First-principles data

Formula & Space group & Case & experimental value & Method & Remark & Volume per atom [Å^3/atom] \\
\hline
WMo3N4 & Imm2 & -2.4% uniaxial strain along [001] & - & PET-MAD-S 1.6 (machine-learned potential) & - & 10.0 \\
ordered GaAs₀.₅Sb₀.₅ & P3m1, No. 156 & - & - & PBEsol & - & 25.6 \\
α-GeSe & - & - & volume 22.57 Å³/atom (diffraction) & LDA & - & 21.6 \\
ordered Sc₀.₅Al₀.₅N & R3̄m, No. 166 & - & - & PBE & - & 10.0 \\
O₆RuSr₂Ti & P4/mbm, No. 127 & (001) biaxial strain, ε = -1% & - & SevenNet-l3i5 (machine-learned potential) & - & 12.2 \\
ordered Zr₀.₂₅Ti₀.₇₅S₂ & Cmmm, No. 65 & - & - & GFN1-xTB (tight binding) & doubtful: it relaxed to a cell whose proportions differ from the given one's by over 8% & 19.2 \\
ordered ZnS₀.₅Se₀.₅ & P3m1, No. 156 & - & - & rSCAN & - & 21.0 \\
CuPt-ordered InP₀.₅As₀.₅ & - & - & - & MACE-MPA-0 (machine-learned potential) & - & 28.1 \\
As₂BaCo₂ & I4/mmm, No. 139 & - & - & PBEsol & - & 18.6 \\
CdH₂O₂ & P3̄m1, No. 164 & uniaxial [0001] strain of -1.5% & unstrained CdH2O2 (Cm): volume 9.85 Å³/atom (diffraction) & r²SCAN+D3(BJ)-ATM & - & 9.7 \\
ZrTiO4 & P21/c & - & - & PBEsol & - & 11.5 \\
Nb₂P₃Ta & Immm, No. 71 & - & - & MACE-MPA-0 (machine-learned potential) & - & 15.1 \\